{"compound": "2H-NbS₂", "system": "under uniaxial strain of +3% in the [112̄0] direction, other dimensions fixed", "method": "GFN1-xTB (tight binding)", "remark": "doubtful: it relaxed to a cell whose proportions differ from the given one's by over 8%; without LO-TO splitting", "highest phonon wavenumber at q = 0 (without LO–TO splitting) [cm⁻¹]": 338, "observed": "unstrained NbS2 (3-layer polytype, R3m): highest zone-centre phonon = 450 cm⁻¹ (Raman spectroscopy)"}
{"compound": "trigonal Ta₃NbW₂C₃", "space_group": "P3m1", "method": "PET-OMat-S (machine-learned potential)", "elastic stiffness constant C44 [GPa]": 103.9, "ν_VRH": 0.287, "aggregate compressional wave velocity VP [km s⁻¹]": 5.463, "polycrystalline transverse sound velocity [km s⁻¹]": 2.986, "Debye temperature from elastic constants [K]": 415.8}